compound	symmetry	case	theory	remark	result	expt.
LaScAu2Ga2	C2/m	-	DFT (r2SCAN)	-	a-axis length 7.753 Å; unit-cell edge length b 4.467 Å; unit cell dimension c 7.287 Å; crystallographic density Dx 9.438 g/cm3; mean nearest-neighbour distance 2.776 Å; average bond length from La to its 14 closest atoms 3.414 Å	-
L12 Pt3Pb	Pm-3m	-	OFR2	-	density of states within about 0.2 eV of the Fermi energy 0.290 states/eV per atom; mean Fermi velocity ⟨vF⟩ 2.971 10⁵ m/s	-
MgV2Cl6	C2/m	-	HISS	not the ground state	calculated band gap 5.28 eV	-
Nb6CN5	P-6m2	-	DFT (PBEsol)	-	ΔEf -1.16 eV atom⁻¹	-
SrCr2C2	I4/mmm	+1% biaxial strain in the (001) plane	DFT (PBEsol)	-	lowest optical phonon frequency at Γ (imaginary shown as negative) 84.73 1/cm	-
TiMn3Au8	Immm	-	MACE-MPA-0 (machine-learned potential)	-	average volume per atom 17.2 Å³ per atom	-
B5N3PAs	Imm2	+3% biaxial strain in the (100) plane	DFT (r2SCAN)	-	average volume per atom 8.8 Å³ per atom	-
wurtzite BP	P63mc	-	r2SCAN+D3(BJ)	-	lowest optical phonon frequency at Γ (imaginary shown as negative) 223.4 1/cm; relative permittivity εr (electronic contribution, averaged over directions) 8.674; long-wavelength refractive index n∞ averaged over polarisation directions 2.945; refractive index difference ne − no 0.085	BP (F-43m): refractive index 3.1 (at 589 nm); BP (zincblende, F-43m): electronic permittivity 8.6
HfZr2O	Cmmm	-	DFT (r2SCAN)	-	density of states within about 0.2 eV of the Fermi energy 0.391 states/eV per atom; mean Fermi velocity ⟨vF⟩ 4.822 10⁵ m/s; polarization-averaged intraband plasma energy 4.039 eV; direction-averaged ρλ 17.09 10⁻¹⁶ Ω m²	-
MgSnAsP	I212121	on the lattice of MgGeAsP	r2SCAN+D3(BJ)	-	calculated minimum direct band gap 1.394 eV	-
In2PBi	I-42d	-	DFT (r2SCAN)	-	polycrystalline shear modulus in the Voigt-Reuss-Hill approximation 24.18 GPa; Hill Young's modulus EH 62.34 GPa; elastic stiffness c11 71.02 GPa; elastic stiffness c12 37.82 GPa; elastic stiffness c13 39.00 GPa; elastic stiffness c33 69.09 GPa	-
NaLiNi2O4	P-1	-	PET-OMat-S (machine-learned potential)	-	polycrystalline shear modulus in the Voigt-Reuss-Hill approximation 71.65 GPa; Hill Young's modulus EH 176.3 GPa; largest normal-mode wavenumber at the simulation cell's Brillouin-zone center 580.5 1/cm; mixing enthalpy with respect to P21/c NaNiO2 and P21/c LiNiO2 18.37 meV/atom; Hill-averaged Poisson ratio 0.231; longitudinal sound velocity vl (polycrystalline) 6.660 km/s	-
La5YSnSiC2	Immm	-	hybrid DFT (HSE06)	doubtful: the cell and its end members may not have kept one structure	mixing enthalpy with respect to Fm-3m Y6SnSiC2 and Fm-3m La6SnSiC2 13.50 meV/atom	-
CuAu-type NbIr	-	+1.6% biaxial strain in the (110) plane	PET-OMAD-S (machine-learned potential)	-	elastic strain energy 6.602 meV/atom; average in-plane stress (σxx + σyy)/2 (tensile > 0) 4.162 GPa	-
Fe7Pd	Im-3m	-	hybrid DFT (HSE06)	-	lowest optical phonon frequency at Γ (imaginary shown as negative) 46.37 1/cm	-
AlBAs2	R3m	-1% uniaxial strain along [1-100]	DFT (r2SCAN)	without LO-TO splitting	highest optical phonon frequency at Γ 639 1/cm	-
SnH	R-3m	-	rev-vdW-DF2	-	calculated band gap 0.00 eV	-
Be2Al2Si2P5N	P1	-3.6% uniaxial strain along [100], other dimensions held	DFT (r2SCAN)	-	calculated minimum direct band gap 1.117 eV	-
full-Heusler Co2MnSb	-	at 1.5 GPa	DFT-LDA	-	net magnetization 1.36 μB per atom	-
YAuSSe	Cmm2	-	DFT (PBEsol)	doubtful: the gap is so narrow that the bands may be inverted	directionally averaged hole effective mass (harmonic mean) 0.519 m0	-
CrSe	P63/mmc	-	DFT (r2SCAN)	-	average volume per atom 19.3 Å³ per atom	volume 17.69 Å³/atom (diffraction)
Ru2Cu2Zn3Cd	Fmmm	+2% biaxial strain in the (001) plane, other dimensions held	SevenNet-0 (machine-learned potential)	-	elastic strain energy 10.18 meV/atom; average in-plane stress (σxx + σyy)/2 (tensile > 0) 5.378 GPa	-
Cs2Na2STe	P4mm	-	DFT (PBEsol)	-	Debye temperature ΘD from the average sound velocity 161.8 K	-
CsRb3TeHI	Imm2	+3% shear strain between [100] and [010]	DFT (r2SCAN)	without LO-TO splitting	highest optical phonon frequency at Γ 712 1/cm	-